First-principles data

Formula	Space group	Case	Theory	Remark	Result	observed
Pb₄SnSe₅	I4/mmm, #139	-	PET-OMAD-S (machine-learned potential)	-	volume 28 Å³ per atom	-
Hf₂Zr₂TiN₅	R-3m, #166	(0001)-plane biaxial strain: +0.5%	GGA-PBEsol	-	volume 11 Å³ per atom	-
HfGeO₄	P-4m2, #115	-	r²SCAN	-	average electron effective mass 0.29 m_0	-
ordered Mg₀.₈₇₅Zn₀.₁₂₅O	Cmmm, #65	uniaxial [100] strain of -0.75%	LDA	-	volume 9 Å³ per atom	-
WVS₂Se₂	P-6m2, #187	-	GGA-PBEsol	-	DOS near EF (about ±0.2 eV) 0.448 states/eV per atom; DOS spin polarization near EF -38.78 %; largest local magnetic moment (spin contribution) 0.621 μB	-
TaNb₆C₇	R-3m, #166	uniaxial [11-20] strain of +1%	GGA-PBE	-	cell length c 54.24 Å; ρ_calc 8.614 g/cc; avg. NN distance rNN 2.235 Å; min. Ta–1NN distance 2.228 Å; largest Ta–ligand distance in the first coordination shell 2.238 Å; mean transverse strain ε_trans -0.247 %	-
Rb₄PtPdC₄	P-3m1, #164	(0001)-plane biaxial strain: +1.5%	GGA-PBEsol	-	unit-cell parameter a 5.420 Å; cell length c 10.42 Å; ρ_calc 4.330 g/cc; avg. NN distance rNN 2.173 Å; min. Pt–1NN distance 1.962 Å; largest Pt–ligand distance in the first coordination shell 1.962 Å	-
PbSnPF	Amm2, #38	-	PET-MAD-S 1.6 (machine-learned potential)	doubtful: it relaxed to a cell whose proportions differ from the given one's by over 8%	volume 24 Å³ per atom	-
PtInSn	P-4m2	-	PET-OMat-S (machine-learned potential)	-	VRH shear modulus G 25.15 GPa; Young's modulus (Voigt–Reuss–Hill average) 69.00 GPa; largest normal-mode wavenumber at the simulation cell's Brillouin-zone center 157.1 cm-1; configurational energy (Pmmn ordering taken as zero) 0.569 meV/atom; Poisson's ratio (Hill) 0.371; speed of sound (longitudinal, polycrystalline) 3.442 km/s	-
dolomite-type MgCdC₂O₆	R-3, #148	-	GLLB-SC	-	calculated smallest direct gap 6.880 eV	-
Cd₂TiGeO₆	R3, #146	-	GGA-PBE	-	ρ_calc 6.066 g/cc; avg. NN distance rNN 1.977 Å; unit-cell parameter a 5.263 Å; cell length c 15.11 Å; mean Cd-site bond distance (CN = 6) 2.366 Å	-
RuSi₂	Fm-3m, #225	-	rSCAN	-	volume 15 Å³ per atom	-
CoB	Pnma, #62	uniaxial [010] strain of -1.2%	GGA-PBE	-	largest Co–ligand distance in the first coordination shell 2.141 Å; mean transverse strain ε_trans 0.415 %	-
rock-salt AgCl	-	initial space group P21/m	WC	-	volume 20 Å³ per atom	volume = 21.33 Å³/atom (diffraction)
NaLiSO	P3m1, #156	-	r²SCAN	-	calculated smallest direct gap 0.446 eV	-
Ba2SnTiO6	Fm-3m	-	MACE-MPA-0 (machine-learned potential)	-	volume 14 Å³ per atom	-